At the PET-OMat-S (machine-learned potential) level, TaSi₂Ge₃ (P3m1, No. 156) shows a volume per atom of 22.8 Å³ per atom.
According to DFT (LDA), GaSb (gallium antimonide) (P4/mmm, No. 123) has a volume per atom of 22.9 Å³ per atom.
At the DFT-PBE level, CrWO₆ (P4/mmm, No. 123) shows an elastic stiffness c33 of 515.6 GPa, an elastic stiffness c44 of 67.46 GPa and a maximum atom-resolved spin moment of 0.123 μB.
At the DFT-PBEsol level, WNb₆C₂N₅ (P3m1, No. 156) ((0001) in-plane biaxial strain of +1.5%) shows a lattice parameter a of 2.991 angstrom, a c lattice constant of 19.84 angstrom, a mass per unit volume of 9.025 g/cm³, an average distance from each atom to its closest neighbor of 2.211 angstrom, a minimum first-shell coordination distance d_min of Nb of 2.204 angstrom and a longest Nb bond length in the first coordination shell of 2.311 angstrom.
At the DFT-PBE level, ScAl3N4 (Pm-3m) (+3% uniaxial strain along [110]) shows a strain energy per atom of 11.10 meV/atom and a uniaxial tensile stress (negative in compression) of 12.27 GPa.
According to PBE+U, Al₄Mn₃O₆F₆ (I4̄3m, No. 217) has a net magnetic moment μ of 0.79 μ_B/atom.
According to MACE-MPA-0 (machine-learned potential), SiZr₃O₈ (Pmmm, No. 47) has a volume per atom of 10.5 Å³ per atom.
At the GFN1-xTB (tight binding) level, W2S3Se (P3m1) shows a Hill-averaged shear modulus G_H of 38.48 GPa, a Young's modulus (Voigt–Reuss–Hill average) of 95.55 GPa, an elastic stiffness c11 of 200.2 GPa, an elastic stiffness c12 of 34.10 GPa and an elastic stiffness c13 of 13.95 GPa.
At the optB88-vdW level, Pt3PdGeSi3 (Pm) shows an average DOS within approximately ±0.2 eV of the Fermi level of 0.264 states/eV per atom.
According to MS2, GeSi₅C₅Sn (R3, No. 146) (ε_biax = +2% in the (0001) plane, all other strains zero) has a conduction-band effective mass of 0.36 m0.
According to DFT (LDA), V₂HfO₆ (C222, No. 21) (NSP calculation) (remark: doubtful: it includes the strain energy of another functional's geometry) has an energy relative to the ferromagnetically initialized configuration of 23.47 meV per V atom.
According to PBE+D3, CdP₂ (cadmium diphosphide) (P2₁/c, No. 14) (remark: doubtful: it includes the strain energy of another functional's geometry) has a formation enthalpy of -0.14 eV per atom.
According to r2SCAN+rVV10, Ge4SSe2Te (Pm) (Pm order with 22% unlike pairs) has a lattice parameter a of 4.551 angstrom, a unit cell dimension b of 3.852 angstrom, a c lattice constant of 11.04 angstrom, a mass per unit volume of 5.217 g/cm³ and an average distance from each atom to its closest neighbor of 2.524 angstrom.
At the DFT-PBE level, NiPdGe₂ (P2₁/m, No. 11) (ε_biax = +1% in the (001) plane, all other strains zero) shows an average DOS within approximately ±0.2 eV of the Fermi level of 0.371 states/eV per atom, a strain energy per atom of 2.509 meV/atom and an average of the two in-plane principal stresses (tension taken as positive) of 2.737 GPa.
According to MACE-MPA-0 (machine-learned potential), Ta₂NbTi₂C₅ (R3m, No. 160) (-2% uniaxial deformation along [0001]) has a strain energy per atom of 6.300 meV/atom and a uniaxial tensile stress (negative in compression) of -9.303 GPa.
According to rev-vdW-DF2, Zn₃GeO₄ (R3m, No. 160) ((0001) in-plane biaxial strain of +1.5%) has a strain energy per atom of 3.759 meV/atom and an average of the two in-plane principal stresses (tension taken as positive) of 3.350 GPa.
According to DFT-HSE06, a 2D form of Sb₄S₃Se₃ (biaxial strain ε_∥ = -1%) (remark: doubtful) has a valence band maximum below the vacuum level of 5.94 eV.
According to PW91, FeNi₃ (R3̄m, No. 166) (ε_biax = +3% in the (0001) plane, all other strains zero) has an average DOS within approximately ±0.2 eV of the Fermi level of 1.243 states/eV per atom, a mean Fermi velocity ⟨v_F⟩ of 2.644 10⁵ m/s, a degree of spin polarisation around E_F of -72.69 % and a maximum atom-resolved spin moment of 2.691 μB. Experiment gives unstrained Fe0.25Ni0.75 (Pm-3m) an ordered moment of 3.1 μB (single crystal, for Fe, 300 K, atomically ordered, neutron scattering).
According to rigid-ion Morse (force field), BaTiO₃ (barium titanium oxide) (Pm, No. 6) (remark: doubtful) has a volume per atom of 12.8 Å³ per atom. When BaTiO3 (R3m) is measured, the volume is 12.84 Å³/atom (diffraction).
At the PET-MAD-S 1.6 (machine-learned potential) level, YSc2In3N6 (C2/m) (+1% biaxial strain in the (010) plane) shows a volume per atom of 12.7 Å³ per atom.
At the WC level, FeTiO₃ (R3c, No. 161) (lattice fixed to that of ScFeO₃) shows an average DOS within approximately ±0.2 eV of the Fermi level of 0.465 states/eV per atom, a degree of spin polarisation around E_F of -100 % and a maximum atom-resolved spin moment of 3.307 μB. When unstrained FeTiO3 (ilmenite, R-3) is measured, the ordered moment is 4 μB (for Fe).
At the non-SCC DFTB (tight binding) level, α-quartz SiO2 (P3221) (at 4 GPa) shows a volume per atom of 11.0 Å³ per atom. Experimentally, SiO2 (P3121) at ambient pressure has a volume of 12.62 Å³/atom (diffraction).
At the DFT-r2SCAN level, ScGaO3 (Cm) (-1.6% biaxial strain in the (010) plane) shows a lattice parameter a of 11.64 angstrom, a unit cell dimension b of 3.122 angstrom, a c lattice constant of 6.306 angstrom, a mass per unit volume of 4.922 g/cm³, an average distance from each atom to its closest neighbor of 1.928 angstrom and a minimum first-shell coordination distance d_min of Ga of 1.857 angstrom.
According to RPBE, CuCo₇Nb₄ (P2/m, No. 10) (+1.5% uniaxial deformation along [001]) has a calculated VBM–CBM gap of 0.00 eV.
At the DFT-PBEsol level, Co₂Nb (Fd3̄m, No. 227) shows a formation enthalpy of -0.20 eV per atom. Experiment gives it a formation enthalpy of -13.7 kcal/mol (298 K).
At the PBE+D3(BJ) level, InGaNAs (Pmm2) shows an average DOS within approximately ±0.2 eV of the Fermi level of 0.216 states/eV per atom and a mean Fermi velocity ⟨v_F⟩ of 4.561 10⁵ m/s.
At the DFT-PBE level, Sn₃Ga (Fm3̄m, No. 225) shows a formation enthalpy of 0.09 eV per atom.
According to SevenNet-0 (machine-learned potential), TiHfO4 (Cmmm) has a formation enthalpy of -3.29 eV per atom. When TiHfO4 (orthorhombic alpha-PbO2 type, disordered, Pbcn) is measured, the formation enthalpy is -2034 kJ/mol (powder, 298 K, oxide-melt solution calorimetry with tabulated oxide enthalpies).
At the MACE-MPA-0 (machine-learned potential) level, Mn3Fe3Zr2N2 (P-4m2) (remark: without LO-TO splitting) shows a highest phonon wavenumber at q = 0 (without LO–TO splitting) of 428 1/cm.
According to vdW-DF, Cu₃Rh (Cmme, No. 67) has a formation enthalpy of 0.08 eV per atom.
At the DFT-r2SCAN level, InFeO₃ (R32, No. 155) (at a pressure of 4 GPa) shows a net magnetic moment μ of 0.00 μ_B/atom.
According to bond-order (force field), zinc-blende cadmium telluride has a polycrystalline longitudinal sound velocity of 3.149 km/s, an aggregate shear-wave velocity V_S of 1.641 km/s and a Debye temperature Θ_D from the average sound velocity of 168.7 K. Measurements on it find a longitudinal speed of sound of 3.08 km/s, a transverse speed of sound of 1.7 km/s (zincblende, 300 K) and a Debye temperature of 160 K (calorimetric, limit T to 0 K).